Computed values

| Compound | Space group | System | Theory | Remark | Result | expt. |
|---|---|---|---|---|---|---|
| HfO4Zr | R-3m | external pressure of 6 GPa | r2SCAN | - | calculated electronic band gap 4.04 eV | - |
| MgNaP | P63mc | (0001) plane strained biaxially by +1.5% | PET-MAD-S 1.6 (machine-learned potential) | - | strain-induced change in total energy 4.273 meV/atom; average in-plane stress (tensile positive) 1.775 GPa | - |
| BaH4Sr | P4/mmm | - | PET-MAD-S 1.6 (machine-learned potential) | without LO-TO splitting | highest phonon wavenumber at q = 0 (without LO–TO splitting) 1019 cm^-1 | - |
| AlGaN2 | P3m1 | - | SCAN | - | V/N 10.9 Å3/atom | - |
| Nb3O9Pb2Sn | P-3m1 | ε = +2% along [11-20], all other strain components zero | PBEsol | - | nearest-neighbor distance averaged over all atoms 2.188 Å; smallest first-neighbour distance of oxygen 2.016 Å; first-shell O bond distance (max.) 2.038 Å | - |
| NbO8TaY2 | P2 | -3% [010] uniaxial strain | PBE | - | hole conductivity effective mass (directional harmonic mean) 1.820 m_0; strain-induced change in total energy 5.293 meV/atom; stress along the uniaxial loading direction (positive for tension) -4.515 GPa | - |
| Li2CrSiO5 | Pmn21 | - | PBE+U | - | largest on-site spin moment 2.100 μ_B | - |
| Au3Sn2Sb2 | Cm | - | PET-OMat-S (machine-learned potential) | - | V/N 24.5 Å3/atom | - |
| CN3Zr4 | Pm-3m | - | LDA | - | V/N 11.8 Å3/atom | - |
| wurtzite CdSe | P63mc | at 2 GPa | SevenNet-l3i5 (machine-learned potential) | - | V/N 28.8 Å3/atom | CdSe (P63mc) at ambient pressure: volume = 28.05 Å³/atom (diffraction) |
| O4Sc2Zn spinel | - | - | PBE | - | ΔEf -2.92 eV/atom | - |
| HfTaSe4 | - | sheet, -2% biaxial strain in its plane | PBE | - | density of electronic states g(E) within roughly 0.2 eV on either side of the Fermi level 0.349 states/eV per atom; strain-induced change in total energy 9.838 meV/atom; average in-plane stress (tensile positive) -1.971 N/m | - |